First-principles data

compound & symmetry & case & functional & remark & result & observed \\
\hline
Pb$_{4}$Sb$_{2}$S$_{5}$Te$_{2}$ & R$\bar{3}$m & - & r2SCAN+rVV10 & - & lattice constant a 4.186 Å; lattice constant c 71.25 Å; density 6.856 g/cm³; mean distance to the nearest neighbour 2.958 Å; shortest distance from Sb to its first shell of neighbours 2.939 Å; longest distance from Sb to its first shell of neighbours 2.972 Å & - \\
Si7C4Ge3 & R3m & - & DFT-LDA & - & density of states within about 0.4 eV of the Fermi level 0.230 states/eV per atom & - \\
NiAs-type AlAs & - & pressurized to 4 GPa & GFN1-xTB (tight binding) & doubtful: it relaxed to a cell whose proportions differ from the given one's by over 8% & volume 16 Å³ per atom & AlAs (F-43m) at ambient pressure: volume 22.67 Å³/atom (diffraction) \\
beta-Mg$_{3}$As$_{2}$ & P$\bar{3}$m1 & +2% biaxial strain parallel to (10$\bar{1}$0), zero out-of-plane strain & HSE06@PBE & - & theoretical smallest direct gap 1.481 eV & unstrained Mg3As2 (cubic, Ia-3): band gap 2.6 eV \\
MgNaHI$_{2}$ & P2/m & - & SevenNet-0+D3(BJ) (machine-learned potential) & - & shear modulus (Hill average) 12.69 GPa; Young's modulus (Hill average) 33.35 GPa; Poisson's ratio (Hill average) 0.314; longitudinal speed of sound in a polycrystal 3.374 km/s; transverse speed of sound in a polycrystal 1.757 km/s; elastic Debye temperature 201.8 K & - \\
VWO5 & Amm2 & - & GGA-PBEsol & - & density 6.039 g/cm³; mean distance to the nearest neighbour 1.864 Å; lattice constant a 3.715 Å; lattice constant b 3.748 Å; lattice constant c 12.43 Å; mean distance from the V site to its 5 nearest neighbours 1.888 Å & - \\
LuLaO$_{3}$ & P3m1 & +1.5% biaxial strain parallel to (0001), zero out-of-plane strain & GGA-PBEsol & without LO-TO splitting & top optical phonon 522 cm⁻¹ & - \\
FeNi & R$\bar{3}$m & under biaxial strain of -1.6% in the (0001) plane & MACE-MPA-0 (machine-learned potential) & - & volume 11 Å³ per atom & unstrained FeNi (P4/mmm): volume 11.49 Å³/atom (diffraction) \\